First-principles data

Q: What does N12 give for Ti₂AlRh in P4/mmm?
A: The volume is 14.8 Å³/atom.

In the lab, Li3VO4 (Pmn21) shows a volume of 10.65 Å³/atom (diffraction).
Q: What does PET-OMat-S (machine-learned potential) give for Li3VO4 in P-43m?
A: The volume is 10.9 Å³/atom.

Task: estimate the MACE-MPA-0 (machine-learned potential) result for AlGeP in Cm.
Answer: volume 21.7 Å³/atom

Task: estimate the HISS result for Cu₂AlBS₄ in I-4 (-0.8% (001) biaxial strain).
Answer: volume 16.1 Å³/atom

Q: What does r2SCAN+D3(BJ) give for Ge₄SF₆ in R3 (pressure: 6 GPa)?
A: The volume is 14.5 Å³/atom.

Q: What does HSE06 give for TaAu2Ga in Cmmm?
A: The volume is 17.1 Å³/atom.

Q: What does PBEsol give for LaIrAl in P-62m?
A: The volume is 20.3 Å³/atom.

Q: What does r2SCAN+SOC give for BaZrIr in P4/nmm?
A: The volume is 28.2 Å³/atom.

When YRu2Ge2 (I4/mmm) is measured, the volume is 17.56 Å³/atom (diffraction).
Q: What does LDA give for YRu₂Ge₂ in I4/mmm?
A: The volume is 16.9 Å³/atom.

Task: estimate the HSE06 result for Ca₂HfZrSbP₃ in Pm (-0.5% (001) biaxial strain).
Answer: volume 22.6 Å³/atom

As measured, CsCdCl3 (Pm-3m) has a volume of 28.12 Å³/atom (diffraction).
Q: What does SevenNet-0 (machine-learned potential) give for cubic cesium cadmium chloride?
A: The volume is 30.5 Å³/atom.

Task: estimate the r2SCAN result for iron digermanide (FeGe₂) in I4/mcm.
Answer: volume 14.4 Å³/atom

Q: What does revM06 give for In₅GaSb₅As in P3m1?
A: The volume is 32.4 Å³/atom.

Task: estimate the r2SCAN result for MgPdCuGa in F-43m.
Answer: volume 14.4 Å³/atom

When Cs2PdF6 (Fm-3m) is measured, the volume is 20.25 Å³/atom (diffraction).
Task: estimate the LDA result for Cs₂PdF₆ in P-3m1.
Answer: volume 15.9 Å³/atom

In the lab, Cs2SnSe3 (C2/m) shows a volume of 41.20 Å³/atom (diffraction).
Task: estimate the AM05 result for Cs₂SnSe₃ in Cmcm.
Answer: volume 39.0 Å³/atom

Task: estimate the PET-OMat-S (machine-learned potential) result for LaCo3Al2 in P6/mmm.
Answer: volume 15.6 Å³/atom

Q: What does r2SCAN give for PbGe₇ in P-4m2?
A: The volume is 24.9 Å³/atom.

Task: estimate the HSE06 result for Ir₄Pd₂InGa₅ in I4/mmm.
Answer: volume 14.6 Å³/atom

Q: What does PBEsol give for SnSiC in Cm?
A: The volume is 16.6 Å³/atom.

Q: What does OFR2 give for Sn₂CuIn in P4/mmm?
A: The volume is 22.1 Å³/atom.

When SnSe (Fm-3m) is measured, the volume is 27.27 Å³/atom (diffraction).
Q: What does HSE06 give for NaCl-type tin selenide?
A: The volume is 27.1 Å³/atom.

Q: What does LDA give for Si₄C₃Ge in Pmm2 (pressure: 6 GPa)?
A: The volume is 11.7 Å³/atom.

Task: estimate the r2SCAN+SOC result for TiTaGaC in P-3m1 (+3% (0001) biaxial strain).
Answer: volume 14.4 Å³/atom